At the PBE+U level, CrMnRbF₆ (space group Imma) shows a largest single-site spin moment (m_max) of 4.670 μB.
At the DFT (PBEsol) level, CuCoTi₂ (space group P4/mmm) (shear strain of +2.25% between the [100] and [001] directions) (remark: doubtful) shows a largest single-site spin moment (m_max) of 0.474 μB.
According to DFT (r2SCAN), NbV₃Li₂O₈ (space group Cc) has a largest single-site spin moment (m_max) of 1.800 μB.
According to DFT-LDA, NiZn₂O₃ (space group P-3m1) (under biaxial strain of -1% in the (0001) plane) has a largest single-site spin moment (m_max) of 1.478 μB.
At the PBE+U level, CrLiCO₄ (space group Pnma) shows a largest single-site spin moment (m_max) of 2.990 μB.
According to DFT (r2SCAN), VCs₆SiF₁₄ (space group Cmmm) has a largest single-site spin moment (m_max) of 0.960 μB.
According to DFT (r2SCAN), FeCd₂AsO₆ (space group Cmc2₁) has a largest single-site spin moment (m_max) of 3.960 μB.
According to WC, Ni₂CuO₄ (space group Fd-3m) has a largest single-site spin moment (m_max) of 0.340 μB.
According to DFT (r2SCAN), CuZn2As2O8 (space group P-1) has a largest single-site spin moment (m_max) of 0.667 μB.
At the HSE03 level, CsVMo2O8 (space group P-3m1) (at 4 GPa) shows a largest single-site spin moment (m_max) of 1.669 μB.
According to PBE+U, orthorhombic CrLuO₃ has a largest single-site spin moment (m_max) of 2.870 μB. In the lab, it shows an ordered moment of 2.76 μB (for Cr, at 1.5 K, by neutron diffraction, on a powder).
At the DFT (PBEsol) level, perovskite FeTiO₃ (space group Pnma) shows a largest single-site spin moment (m_max) of 3.342 μB and an energy relative to the R-3 phase of 104.0 meV atom⁻¹. Experimentally, FeTiO3 (ilmenite, R-3) has an ordered moment of 4 μB (for Fe).
According to PBE+U, InGdBa₂Te₅ (space group Cmc2₁) has a largest single-site spin moment (m_max) of 6.890 μB.
At the PBE+U level, V₃PbO₄F₆ (space group Fm-3m) shows a largest single-site spin moment (m_max) of 1.120 μB.
At the DFT-LDA level, MgCr2S4 (space group Fd-3m) (at 5 GPa) shows a largest single-site spin moment (m_max) of 2.741 μB.
At the DFT (r2SCAN) level, Ca4Ni6MoO16 (space group Fmm2) shows a largest single-site spin moment (m_max) of 1.840 μB.